| compound | symmetry | system | functional | remark | result | experiment |
|---|---|---|---|---|---|---|
| Fe3Al4Si | P4/mmm | - | PBEsol | - | mean atomic volume 11.9 Å^3/atom | - |
| LiCoO2 | Fd-3m | temperature: 300 | r²SCAN | - | lattice thermal conductivity along the c axis at 300 K (BTE, r2SCAN) 17.36 W/m-K | LiCoO2 (R-3m): thermal conductivity = 4 W/(m K) (polycrystal, 280 K, steady-state) |
| LiY₄Mg₃ | Pmmm | - | r²SCAN+rVV10 | - | a-axis plasma frequency 3.30 eV; plasma frequency ωp along b 2.87 eV; plasma frequency for light polarized along c 3.14 eV; maximum directional plasma frequency ωp,max 3.30 eV | - |
| TlCuCd₂Sb₂Se₆ | I4̄2m | temperature: 300 | Boltzmann equation in the hybrid HSE06 | - | direction-averaged lattice thermal conductivity κ_lat at 300 K from the HSE06 phonon BTE 0.25 W/m-K; κL along the lowest-κ direction at 300 K (HSE06, BTE) 0.23 W/m-K; κL,max/κL,min at 300 K (HSE06, BTE) 1.23; average frequency-normalised phonon broadening at 300 K at the HSE06 level 7.1 %; relative coherence contribution to the lattice thermal conductivity at 300 K (HSE06) 60 % | - |
| Ta₃Ge | I4̄ | - | r²SCAN | - | bulk elastic modulus 211 GPa | - |
| Rb2BaPb2UO9 | P-3c1 | (10-10) surface | r²SCAN | - | surface formation energy 0.73 J/m^2 | - |
| NaC4 | Immm | - | r²SCAN | - | shear modulus 54 GPa; Young's modulus of elasticity 128 GPa | - |
| KTaO₂F | P3₁21 | - | r²SCAN | - | reflectance contrast between polarisations at 633 nm 31 points; avg. imaginary dielectric constant from band-to-band transitions (800–2500 nm) 6.4; volume-normalized absorption cross-section of a small spherical particle in water, averaged over λ = 700–1350 nm 32.4 μm² per μm³; volume-normalized absorption cross-section of a small spherical particle in water, averaged over λ = 400–700 nm 34.3 μm² per μm³ | - |
| Ta3SiO6 | R-3m | - | r²SCAN | - | ΔEf -2.60 eV/atom | - |
| AgNpO₄ | P2₁/c | - | HSE06 | - | theoretical band gap Eg 2.51 eV | - |
| LiAl(N3)N | Pmn21 | - | r²SCAN+rVV10 | - | ΔEf -0.61 eV/atom | - |
| ScInSe₂ | R3̄m | - | HSE06 | - | theoretical smallest direct band-gap energy Eg,dir 1.45 eV | - |
| SrGa2TiN4 | P3121 | (0001) surface, another cut | r²SCAN | may be polar | surface formation energy 2.04 J/m^2 | - |
| Cu2Nb4O11 | C2/c | - | r²SCAN+U | - | magnetization M 0.00 μ_B/atom | - |
| ordered PbAs₀.₂₅P₀.₇₅ | P3̄ | - | r²SCAN+rVV10 | - | ΔEf -0.07 eV/atom | - |
| (110)-oriented TiRu₄BeSi₂ surface | I4₁/amd | - | r²SCAN | - | surface formation energy 2.54 J/m^2 | - |